TiZnAl [P-6m2, #187] by RPA@r²SCAN => formation energy -0.3 eV per atom
Zn2Ga2S5 [P-3m1] by rVV10 => mean electron effective mass 0.15 electron masses
Ta$_{5}$Mo [P-3m1, #164] by HSE => bulk modulus 214 GPa
Hf2TaSi6 [C222] by rMS-RPBEl => formation energy -0.5 eV per atom
MgCd3ZnTe5 [R3m] by GGA-PBEsol => elastic Debye temperature 171.8 K
NaAuSrSe$_{2}$ [P2/c, #13] by HSE => theoretical smallest direct gap 3.371 eV
ErAl$_{2}$ [P6/mmm, #191] by r²SCAN => lowest optical phonon at the zone centre (negative if imaginary) 165.9 cm⁻¹
CdGa4Bi4Te [R3m], -1.5% biaxial strain in the (11-20) plane by HISS+SOC => volume 32 Å³ per atom
TiTa2W3 [Cmm2] by r²SCAN => density of states within about 0.2 eV of the Fermi level 0.939 states/eV per atom, Drude plasma energy (mean over directions) 5.663 eV, resistivity times mean free path, ρλ (mean over directions) 8.051 10⁻¹⁶ Ω m²
ZrSe$_{2}$ [R3m, #160] by HSE06+D3(BJ) => theoretical band gap 0.6 eV [expt.: ZrSe2 (1T, P-3m1): band gap = 1.2 eV]
SrCaS2 [R-3m] by r²SCAN => lattice constant a 4.154 Å, lattice constant c 20.37 Å, density 3.139 g/cm³, mean distance to the nearest neighbour 2.913 Å, shortest distance from S to its first shell of neighbours 2.888 Å, longest distance from S to its first shell of neighbours 2.991 Å
BaAlAu$_{2}$Zn [I-4m2, #119] by optB86b-vdW => formation energy -0.6 eV per atom
Zr$_{2}$SnS$_{2}$Se$_{4}$ [P3m1, #156], under uniaxial strain of +2.4% in the [11-20] direction by rVV10 => theoretical band gap 0.2 eV
Cs2KRhH6 [Fm-3m] by vdW-DF2 => shear modulus (Hill average) 14.12 GPa, Young's modulus (Hill average) 35.79 GPa, elastic constant C11 39.71 GPa, elastic constant C12 18.51 GPa, elastic constant C44 17.12 GPa
Ge$_{3}$C [R-3m, #166] by GFN1-xTB (tight binding) => elastic Debye temperature 312.2 K
Ga$_{5}$PAs$_{3}$Sb [Imm2, #44] by SCAN+rVV10 => hole mass (harmonic mean over directions) 0.095 m_e
HfMoZrCN2 [Cmcm] by GGA-PBEsol => formation energy -1.1 eV per atom
LaYW2N6 [Amm2] by GGA-PBEsol => static dielectric constant 21
MoFe3Si2 [P4/mmm], +0.8% uniaxial strain along [001] by HISS => theoretical band gap 0.0 eV
Ga$_{8}$TeSe$_{7}$ [P3m1, #156], under uniaxial strain of -1.5% in the [11-20] direction by r²SCAN+D3(BJ) => lattice constant a 3.793 Å, lattice constant c 32.51 Å, density 5.124 g/cm³, mean distance to the nearest neighbour 2.451 Å, shortest distance from Te to its first shell of neighbours 2.582 Å, longest distance from Te to its first shell of neighbours 2.588 Å
ZrMoZn4 [F-43m], -0.5% biaxial strain in the (111) plane by rMS-RPBEl => density of states within about 0.2 eV of the Fermi level 0.443 states/eV per atom, energy relative to the unstrained cell 1.111 meV/atom, mean in-plane stress, positive in tension -1.335 GPa
Ni$_{4}$BiP$_{3}$Te$_{4}$ [P3m1, #156] by rVV10 => elastic constant C33 56.17 GPa, elastic constant C44 8.05 GPa, highest zone-centre vibration of the computed cell 273.6 cm⁻¹, energy of mixing from NiPTe and NiBiTe in the P3m1 structure 3.419 meV/atom, Poisson's ratio (Hill average) 0.364, longitudinal speed of sound in a polycrystal 3.074 km/s
Li$_{2}$MgHgF$_{6}$ [R3, #146] by GGA-PBEsol (remark: without LO-TO splitting) => highest zone-center phonon frequency 436 cm⁻¹
Cs2OsO2F4 [C2/m] by GGA-PBEsol (remark: doubtful) => mean electronic relative permittivity 2.771, long-wavelength refractive index (mean over directions) 1.665
Ti2SiPTe2 [P-4m2] by HSE06+D3(BJ) => formation energy -0.9 eV per atom
Ti4Co7Ni [P2/m] by HSE => volume 12 Å³ per atom
cubic ZrC by r²SCAN => lattice constant a 4.711 Å, density 6.556 g/cm³, mean distance to the nearest neighbour 2.356 Å, mean distance from C to its 6 nearest neighbours 2.356 Å [expt.: a = 4.68 Å (fcc), density = 6.7 g/cm³ (fcc)]
Y4In2O [I4/mmm] by GGA-PBEsol => lattice constant a 4.586 Å, lattice constant c 16.18 Å, density 5.868 g/cm³, mean distance to the nearest neighbour 2.655 Å
AuAlSe$_{2}$ [P-4m2, #115] by DFT-LDA (remark: without LO-TO splitting) => highest zone-center phonon frequency 292 cm⁻¹
BaSrPd2Zn2 [P-3m1] by GGA-PBEsol => Drude plasma energy (mean over directions) 4.257 eV, Drude plasma energy (in the basal plane) 4.939 eV, Drude plasma energy (along c) 2.362 eV, resistivity times mean free path, ρλ (mean over directions) 18.77 10⁻¹⁶ Ω m², resistivity times mean free path, ρλ (in the basal plane) 14.29 10⁻¹⁶ Ω m², resistivity times mean free path, ρλ (along c) 50.33 10⁻¹⁶ Ω m²
MnCu$_{2}$Al Heusler alloy by HSE => formation energy -0.2 eV per atom
BaIr [R-3m] by HSE => density of states within about 0.2 eV of the Fermi level 1.104 states/eV per atom, mean Fermi velocity 3.555 10⁵ m/s